Relaxed structures from a DFT study of interstitial C in AlSb (F-43m)

They can include metastable forms and reference structures, such as a clean host or a free molecule. Learned potentials proposed many of the starting structures, and made any amorphous part.

A periodic cell (Al27CSb27, atomic moments summing to 0.9 μB), relaxed in r2SCAN+rVV10 with forces of up to 0.15 eV/Å left:
55
Lattice="9.2372 0 -9.2372 0 9.2372 -9.2372 9.2372 9.2372 0" pbc="T T T"
Al 12.112 11.917 -18.273
C 11.225 10.398 -17.382
Sb 13.761 13.749 -16.994
Sb 17.094 17.074 -17.014
Sb 9.693 10.595 -15.861
Al 6.221 9.262 -15.415
Sb 10.839 7.854 -14.037
Sb 13.801 10.72 -14.022
Sb 16.995 13.847 -13.914
Sb 13.927 16.879 -13.938
Sb 10.813 13.947 -13.757
Sb 7.393 10.853 -13.564
Al 9.248 9.274 -12.385
Al 12.34 12.239 -12.381
Al 15.447 15.349 -12.366
Al 12.407 18.431 -12.406
Al 12.244 6.212 -12.302
Sb 7.785 7.644 -10.851
Sb 13.937 13.746 -10.854
Sb 13.871 7.721 -10.8
Sb 10.779 10.78 -10.799
Sb 10.919 16.879 -10.838
Sb 10.835 4.516 -10.685
Sb 4.55 10.715 -10.703
Sb 17.101 10.718 -10.722
Sb 7.683 13.914 -10.717
Al 6.257 9.195 -9.325
Al 12.333 9.246 -9.258
Al 15.466 12.236 -9.256
Al 12.405 15.284 -9.318
Al 9.289 6.134 -9.244
Al 15.369 6.2 -9.178
Al 0.57 9.404 -9.227
Al 9.248 12.322 -9.248
Sb 4.688 7.648 -7.837
Sb 7.605 4.707 -7.728
Sb 10.794 7.708 -7.714
Sb 7.706 10.774 -7.729
Sb 13.875 10.778 -7.703
Sb 10.807 13.863 -7.727
Al 3.072 9.406 -6.735
Al 12.324 6.133 -6.21
Al 0.03 6.202 -6.197
Al 9.264 9.26 -6.181
Al 6.16 12.333 -6.189
Al 12.324 12.318 -6.17
Al 6.104 6.228 -6.133
Al 8.716 3.568 -5.631
Sb 4.547 4.685 -4.612
Sb 7.716 7.727 -4.633
Sb 10.81 10.772 -4.621
Al 0.032 3.095 -3.079
Al 6.179 9.278 -3.101
Al 9.212 6.227 -3.019
Al 5.92 3.227 -2.855

A periodic cell (Al27CSb27, charge +1, atomic moments summing to 0.4 μB), relaxed in r2SCAN+rVV10 with forces of up to 0.19 eV/Å left:
55
Lattice="9.2372 0 -9.2372 0 9.2372 -9.2372 9.2372 9.2372 0" pbc="T T T"
Al 12.13 11.952 -18.277
C 11.226 10.431 -17.361
Sb 13.818 13.787 -17.005
Sb 17.181 17.2 -16.87
Sb 9.688 10.536 -15.872
Sb 10.903 7.871 -13.988
Sb 13.828 10.728 -14.038
Sb 10.736 13.801 -13.876
Sb 17.012 13.859 -13.921
Sb 13.863 16.825 -13.93
Sb 7.355 10.827 -13.503
Al 9.26 9.268 -12.362
Al 12.322 12.211 -12.406
Al 15.44 15.337 -12.379
Al 12.397 18.425 -12.397
Al 12.293 6.202 -12.26
Sb 7.772 7.635 -10.869
Sb 13.911 13.73 -10.894
Sb 10.922 16.828 -10.855
Sb 13.892 7.777 -10.797
Sb 10.776 10.788 -10.785
Sb 10.839 4.523 -10.683
Sb 4.546 10.709 -10.695
Sb 17.106 10.74 -10.731
Sb 7.71 13.942 -10.669
Al 9.284 6.142 -9.261
Al 6.272 9.199 -9.332
Al 0.626 9.457 -9.303
Al 15.422 12.222 -9.286
Al 12.417 15.258 -9.316
Al 15.4 6.293 -9.187
Al 12.319 9.251 -9.245
Al 9.262 12.325 -9.216
Sb 4.691 7.646 -7.863
Sb 7.537 4.732 -7.796
Sb 10.785 7.696 -7.721
Sb 7.716 10.766 -7.726
Sb 13.863 10.777 -7.695
Sb 10.824 13.87 -7.705
Al 3.103 9.401 -6.741
Al 12.286 6.085 -6.237
Al 9.273 9.253 -6.184
Al 6.187 12.341 -6.2
Al 6.132 0.031 -6.1
Al 3.092 3.078 -6.148
Al 0.103 6.216 -6.138
Al 6.084 6.241 -6.131
Al 8.516 3.516 -5.706
Sb 4.563 4.679 -4.596
Sb 7.724 7.716 -4.647
Sb 10.812 10.763 -4.618
Al 0.05 3.105 -3.091
Al 9.206 6.173 -3.07
Al 6.208 9.289 -3.123
Al 5.92 3.262 -2.794
